formula & space group & system & theory & computed band gap [eV] & observed \\
\hline
monoclinic Co1 Cr1 P2 & P2$_{1}$/m & (001) slab, thickness t = 11.6 Å & HSE06 & 0.00 & - \\
AuCu8 & - & (101) film, about 10 Å thick ({311} on the underlying cubic axes), with Pd for the outermost Cu & PBEsol & 0.00 & - \\
trigonal I1 La1 Ni1 O6 & P312 & - & SOGGA & 1.50 & - \\
2H-cadmium diiodide & - & 2D sheet, layer count 3 & PBE0@PBE & 3.98 & CdI2 (P-3m1): band gap = 3.48 eV (an indirect gap, at 77 K, by optical absorption, on a single crystal) \\